formula, space group, case, experimental value, method, remark, result
SnO2, "P41212, #92", P = 6 GPa, SnO2 (P42/mnm) at ambient pressure: volume = 11.92 Å³/atom (diffraction), rigid-ion Morse (force field), -, average volume per atom 11.7 Å^3/atom
InGaAl2N4, "I-4, #82", -, -, r²SCAN+D3(BJ)-ATM, -, "frequency of the lowest Γ-point optical mode (negative values denote imaginary frequencies) 182.6 cm-1; orientationally averaged electronic relative permittivity ε_r,∞ 5.169; static refractive index n(0) averaged over directions 2.274; extraordinary minus ordinary refractive index -0.016"
α-quartz BeF2, P3121, -, -, GW (G₀W₀@PBE), -, calculated energy band gap 12.76 eV
Ni2SiGe, "Pmc21, #26", -2.25% [010] uniaxial strain, -, MACE-MPA-0 (machine-learned potential), -, average volume per atom 12.8 Å^3/atom
V4GaAlB4, Cmmm, -, -, MACE-MPA-0 (machine-learned potential), -, modulus of rigidity (Hill average) 137.5 GPa; VRH Young's modulus 346.0 GPa
fcc Ru, -, -, "Ru (P63/mmc): bulk modulus = 320.8 GPa (298 K, isothermal)", CHGNet 0.3.0 (machine-learned potential), -, B_0 284 GPa
Ge5SiN8, "I-4, #82", -, -, GGA-PBE, doubtful, hole effective mass (harmonic mean over directions) 1.489 m0
rock salt TiN, "Fm-3m, #225", "(001) biaxial strain, ε = +0.75%", -, AM05, -, frequency of the lowest Γ-point optical mode (negative values denote imaginary frequencies) 513.0 cm-1
YNiSn2O7, "Cmme, #67", -, -, PBE+U, -, cell parameter a 7.774 angstrom; b lattice parameter 13.66 angstrom; cell length c 5.134 angstrom
SrPbSiGeO6, Pmmm, -1.5% biaxial strain in the (001) plane, -, GGA-PBEsol, -, "strain energy 7.154 meV atom⁻¹; average in-plane normal stress (+ tensile, − compressive) -7.285 GPa"
AlBN2, "P-6m2, #187", -, -, PBE+D3(BJ), -, cell parameter a 2.870 angstrom; cell length c 20.71 angstrom; crystal density 2.219 g/cm3; mean NN distance 1.657 angstrom
Mg4Sn3SiAs8, P3m1, -, -, MS2, doubtful: it includes the strain energy of another functional's geometry, E_form -0.25 eV/atom
Zn4Se3Te, "Cm, #8", +1% [010] uniaxial strain, -, Stillinger-Weber (force field), -, strain energy 0.753 meV atom⁻¹; uniaxial tensile stress (negative in compression) 0.987 GPa
Ga2Al2P3As, "Amm2, #38", -, -, GGA-PBEsol, -, cell parameter a 3.898 angstrom; b lattice parameter 7.793 angstrom; cell length c 11.01 angstrom; crystal density 3.588 g/cm3; mean NN distance 2.373 angstrom
HfSiO4, "Cmmm, #65", "[010], [100] shear strain component = +4.5%", -, WC, -, hole effective mass (harmonic mean over directions) 1.852 m0; strain energy 4.596 meV atom⁻¹; tangential stress 3.137 GPa
ZrTiS4, "P-4m2, #115", P = 12 GPa, -, DFT-LDA, -, average volume per atom 16.8 Å^3/atom